DFT results

Calculations on Li on the Cu site (Li_Cu) in a sheet of CuC2N2S2 (1 out of 5) with DFT-LDA yield a lattice parameter a of 3.673 Å, a length of lattice vector b of 5.455 Å, a z_max − z_min of the atomic positions of 3.571 Å, an average of the 2 shortest interatomic distances from the doping site of 1.935 Å and a relative change in area per atom of 0.023 %.
Calculations on Sb on the Ti site (Sb_Ti) (next to 3 Se and 3 Te) in ordered TiS0.5SeTe0.5 (P3m1, trigonal) (1 out of 8) with rev-vdW-DF2 yield a lattice parameter a of 3.503 Å, a c of 12.97 Å, an average of the 6 shortest interatomic distances from the doping site of 2.915 Å and a relative change in volume per atom of 2.066 %.
Calculations on InAlPAs (R3m) with DFT-LDA yield a lattice parameter a of 4.061 Å, a c of 19.82 Å, a mass density of 4.358 g/cm³, an average nearest-neighbor distance of 2.416 Å and a min. internuclear distance of 2.345 Å.
With PBE+D3(BJ), we obtain for I on the Se site (I_Se) in ordered W0.5Mo0.5S1.5Se0.5 (P3m1, trigonal) (1 out of 4) a lattice parameter a of 3.188 Å, a c of 12.44 Å, an average of the 3 shortest interatomic distances from the doping site of 2.773 Å and a relative change in volume per atom of 1.781 %.
Calculations on Zr2NbC2N (P-3m1, trigonal) with r2SCAN meta-GGA yield a lattice parameter a of 3.256 Å and a c of 7.917 Å.
With DFT (PBEsol), we obtain for a slab cut parallel to the (100) plane of CrO2 (approximately 9 Å thick) a lattice parameter a of 2.895 Å, a length of lattice vector b of 4.400 Å, an average nearest-neighbor distance of 1.824 Å and a z_max − z_min of the atomic positions of 8.399 Å.
When HfN (Fm-3m) is measured, a = 4.5 Å (NaCl type) and the density is 13.8 g/cm³ (NaCl type, X-ray density). Calculations on rock-salt HfN (Fm-3m) with DFT (PBE) yield a lattice parameter a of 4.548 Å, a mass density of 13.59 g/cm³, an average nearest-neighbor distance of 2.274 Å and a min. internuclear distance of 2.274 Å.
Calculations on O substituting for N (site 4 of 4) in GeSi2N4 (R3m) (1 in 16) with r2SCAN meta-GGA yield a lattice parameter a of 5.568 Å, a c of 13.98 Å, an average of the 4 shortest interatomic distances from the doping site of 1.947 Å and a relative change in volume per atom of 1.650 %.
Calculations on In on the Si site (In_Si) (site 1 of 7) in ordered Ge0.125Si0.875 (R3m, rhombohedral) (1 out of 28) with DFT (PBEsol) yield a lattice parameter a of 3.872 Å, a c of 38.26 Å, an average of the 4 shortest interatomic distances from the doping site of 2.539 Å and a relative change in volume per atom of 1.661 %.
With DFT (PBE), we obtain for MgZnO2 (R3m) (under +3% of biaxial strain in the (0001) plane ({111} on the underlying cubic axes)) a lattice parameter a of 3.369 Å and a c of 15.56 Å.
As measured, GeSe (R3m) has c = 10.01 Å (powder XRD). As measured, GeSe (orthorhombic, Pnma) has a density of 5.52 g/cm³. Calculations on rhombohedral GeSe (R3m, rhombohedral) with rev-vdW-DF2 yield a lattice parameter a of 3.956 Å, a c of 10.20 Å, a mass density of 5.462 g/cm³, an average nearest-neighbor distance of 2.670 Å and an average interlayer spacing of 3.400 Å.
With r2SCAN meta-GGA, we obtain for Si on the As site (Si_As) (site 1 of 2) in ordered GaP0.2As0.8 (Cm, monoclinic) (1 out of 12) a lattice parameter a of 6.862 Å, a length of lattice vector b of 19.89 Å, a c of 3.964 Å, an average of the 4 shortest interatomic distances from the doping site of 2.382 Å and a relative change in volume per atom of -0.252 %.
With DFT (PBE), we obtain for Fe3Co2Ni (P4/mmm, tetragonal) (with -3% equibiaxial strain applied parallel to (001)) a lattice parameter a of 2.780 Å.
Calculations on Hf on the Ti site (Hf_Ti) (next to 6 Ta and 8 W) in TiTaW2 (P-3m1, trigonal) (dopant: Hf, 16.7%) with r2SCAN meta-GGA yield a lattice parameter a of 4.549 Å, a c of 11.16 Å, an average of the 14 shortest interatomic distances from the doping site of 3.009 Å and a relative change in volume per atom of 1.091 %.
With rev-vdW-DF2, we obtain for WZrSb2Cl2 (P-6m2, hexagonal) a lattice parameter a of 3.304 Å and a c of 14.52 Å.
Calculations on N substituting for Se (site 4 of 8) in NbW2MoSe8 (P3m1) (1 in 24) with PBE+D3(BJ) yield a lattice parameter a of 3.302 Å, a c of 25.38 Å, an average of the 3 shortest interatomic distances from the doping site of 2.012 Å and a relative change in volume per atom of -0.873 %.